Within LDA, PtS2 [P-3m1] (+1.6% biaxial strain in the (0001) plane) (remark: without LO-TO splitting) is found to have an ω_max(Γ) of 334 cm⁻¹. When PtS2 (P-3m1) is measured, the highest zone-centre phonon is 343 cm⁻¹ (film, Raman). Within rigid-ion Morse (force field), TiSiO4 [Cmmm] (-2.25% biaxial strain in the (010) plane) is found to have a wavenumber of the lowest-lying optical phonon at the Brillouin zone centre (negative if imaginary) of 141.8 cm⁻¹. ordered Ta₀.₅Nb₀.₅Mo [Pmmm] was studied in LDA, where its ΔE_f equals -0.10 eV atom⁻¹. Within vdW-DF-C09, Co₂SrP₂ [I4/mmm] is found to have a net magnetization of 0.13 μB per atom. Within PBE, RuSi [P4/nmm] is found to have a ΔE_f of -0.47 eV atom⁻¹. Experiment gives RuSi (phase not stated) a formation enthalpy of -67 kJ/mol (298 K). A sheet of WSeTe (+3% biaxial strain in its plane) was studied in HSE06 (remark: doubtful), where its electron affinity (EA) equals 3.63 eV. Within PBE, ReLiO₄ [Fd3̄m] is found to have a transverse elastic wave velocity in the polycrystal of 1.451 km/s and a θ_D^el of 200.4 K. NaBiS2 [R-3m] (+3% uniaxial strain along [11-20]) was studied in r2SCAN, where its strain energy per atom equals 5.077 meV/atom and its axial stress under uniaxial loading (tensile positive) equals 2.259 GPa. Within PET-OMAD-S (machine-learned potential), Zn₃Cd₃SSe₅ [P3m1] (remark: without LO-TO splitting) is found to have an ω_max(Γ) of 309 cm⁻¹. Within r2SCAN+D4, beta-Si₃N₄ (P63/m symmetry prior to optimization) (remark: doubtful: it includes the strain energy of another functional's geometry) is found to have a ΔE_f of -1.39 eV atom⁻¹. When it is measured, the formation enthalpy is -828 kJ/mol (powder, 298.15 K, fluorine combustion calorimetry). Within PBEsol, a sheet of SnPtS2Se2 is found to have a direction-averaged hole mass m_h (harmonic mean) of 0.372 m₀. ordered W₀.₅Mo₀.₅O₃ [Cmm2] (-3% strain applied along the [001] axis) was studied in HSE06@PBE, where its theoretical E_gap equals 3.17 eV. Within EAM (force field), tetrataenite (NiFe) is found to have a V/N of 11.3 Å³/atom. Experiment gives it a volume of 11.49 Å³/atom (diffraction). ScTaO4 [P21] (+3% biaxial strain in the (100) plane) was studied in SevenNet-0 (machine-learned potential), where its strain energy per atom equals 21.21 meV/atom and its average in-plane stress (tensile positive) equals 9.548 GPa. Ir₂RuTiO₈ [Pmmm] ((001) biaxial strain, ε = +2%) was studied in PBEsol, where its density of states N(E) averaged over approximately E_F ± 0.4 eV equals 0.546 states/eV per atom. Within LDA, LaTaO4 [P-4m2] is found to have a theoretical smallest direct gap of 2.783 eV. Within PBE, ordered Ge₀.₂₅Si₀.₇₅O₂ [P4̄m2] is found to have a V/N of 18.2 Å³/atom. Within SevenNet-l3i5 (machine-learned potential), SrFCl [P6₃/mmc] is found to have a wavenumber of the lowest-lying optical phonon at the Brillouin zone centre (negative if imaginary) of 65.83 cm⁻¹. ordered Hf₀.₄Zr₀.₆O₂ [R3̄m] (at 2 GPa) was studied in MACE-MPA-0 (machine-learned potential), where its V/N equals 11.1 Å³/atom. NiPdGe₂ [Pmn2₁] ((001) biaxial strain, ε = +2.4%) was studied in PBE, where its unit-cell edge length a equals 3.639 Å, its cell length b equals 5.764 Å, its unit cell dimension c equals 5.929 Å, its mass per unit volume equals 8.288 g/cm³, its nearest-neighbor distance averaged over all atoms equals 2.450 Å and its smallest first-neighbour distance of palladium equals 2.446 Å. Within PBEsol, RuZnSrO₄ [I4mm] is found to have a V/N of 12.4 Å³/atom. ordered Si₀.₂₅Ge₀.₇₅O₂ [Pmm2] was studied in HSE06@PBE, where its theoretical E_gap equals 3.89 eV. CrNbN₂ [P4/mmm] (-3% strain applied along the [100] axis) was studied in PBEsol, where its density of states N(E) averaged over approximately E_F ± 0.2 eV equals 0.443 states/eV per atom, its average v_F equals 6.023 10⁵ m/s, its spin polarisation near the Fermi level equals 1.53 %, its maximum atom-resolved spin moment equals 2.310 Bohr magnetons and its axial stress under uniaxial loading (tensile positive) equals -12.71 GPa. Within PBEsol, ilmenite FeTiO₃ [R3̄] (-1% strain applied along the [0001] axis) is found to have a theoretical E_gap of 0.00 eV.